When MgZnO2 (P4/mmm) (+2.4% biaxial strain in the (001) plane) is calculated with GGA-PBEsol, the V/N is 9.8 Å3/atom.
When NiAsSe (P213) is calculated with GGA-PBEsol, the near-Fermi-level density of states (DOS, window half-width ≈ 0.4 eV) is 0.477 states/eV per atom, the Hill shear modulus is 63.10 GPa, the VRH Young's modulus is 161.2 GPa, the elastic stiffness coefficient c11 is 227.8 GPa, the elastic stiffness coefficient c12 is 67.00 GPa and the elastic stiffness coefficient c44 is 53.63 GPa.
When T2-MgAl2C2 (P-3m1) (-1% [11-20] uniaxial strain) is calculated with PET-OMat-S (machine-learned potential), the V/N is 11.5 Å3/atom. In experiments on unstrained MgAl2C2 (P-3m1), the volume is 11.49 Å³/atom (298 K, diffraction).
We ran GW (G0W0@PBEsol) on zinc-blende SiC ((110) plane strained biaxially by +3%, remaining dimensions unchanged) and found that its calculated smallest direct gap is 5.192 eV. Experiment gives unstrained SiC (3C, F-43m) a smallest direct gap of 6.0 eV (298 K).
When ilmenite-type MgTiO3 (pressurized to 7.5 GPa) is calculated with PET-OMAD-S (machine-learned potential), the Hill shear modulus is 94.37 GPa, the VRH Young's modulus is 244.9 GPa, the elastic stiffness coefficient c11 is 362.4 GPa, the elastic stiffness coefficient c12 is 174.1 GPa, the elastic stiffness coefficient c13 is 121.8 GPa and the elastic stiffness coefficient c33 is 283.6 GPa.
We ran GGA-PBEsol on tetragonal Cd1 K1 Sb1 (P4/nmm) and found that its calculated band gap is 0.00 eV.
We ran GGA-PBE on cubic Ag2 Al1 Ni1 (F-43m) (at the lattice parameters of NiCu2Al) and found that its near-Fermi-level density of states (DOS, window half-width ≈ 0.2 eV) is 0.324 states/eV per atom, its mean carrier speed at the Fermi energy is 10.13 10⁵ m/s and its largest single-site spin moment (m_max) is 0.000 μ_B.
When CuAu-type NaBi is calculated with WC (remark: doubtful: the k-mesh, or the interpolation on it, may be too coarse), the near-Fermi-level density of states (DOS, window half-width ≈ 0.2 eV) is 0.385 states/eV per atom.
When tetragonal Al2 Rh1 Ti1 (P4/mmm) is calculated with GGA-PBE, the formation enthalpy is -0.63 eV/atom.
We ran LDA on hexagonal As1 B1 (P-6m2) and found that its electron effective mass is 0.35 mₑ.
We ran MACE-MPA-0 (machine-learned potential) on rhombohedral Ca2 N1 (R-3m) and found that its formation enthalpy is -0.79 eV/atom.
When Pt2CuAl (I-4m2) is calculated with r²SCAN, the ρλ figure of merit for basal-plane transport is 15.06 10⁻¹⁶ Ω m², the ρλ figure of merit for c-axis transport is 6.655 10⁻¹⁶ Ω m², the ν_H is 0.406, the v_L (polycrystal) is 4.313 km s⁻¹, the transverse elastic wave velocity in the polycrystal is 1.716 km s⁻¹ and the elastic-constant Debye temperature T_D is 240.1 K.
We ran HSE on rock-salt CsF (Fm-3m) and found that its calculated band gap is 7.38 eV. Experiment gives it a band gap of 9.9 eV.
We ran PBEsol+SOC on SrHgO2 (R-3m) and found that its calculated smallest direct gap is 2.810 eV.
We ran r²SCAN on cubic NbC and found that its near-Fermi-level density of states (DOS, window half-width ≈ 0.2 eV) is 0.354 states/eV per atom, its mean carrier speed at the Fermi energy is 8.443 10⁵ m/s, its polarization-averaged intraband plasma energy is 7.666 eV and its direction-averaged resistivity scaling figure of merit (ρ_0λ) is 7.159 10⁻¹⁶ Ω m².
We ran GGA-PBE on cubic TaC (uniaxial strain ∥ [001]: +3.6%, transverse dimensions constant) and found that its ρλ figure of merit for basal-plane transport is 7.171 10⁻¹⁶ Ω m², its ρλ figure of merit for c-axis transport is 7.451 10⁻¹⁶ Ω m², its strain energy E_s is 26.65 meV per atom and its uniaxial tensile stress (negative in compression) is 20.82 GPa.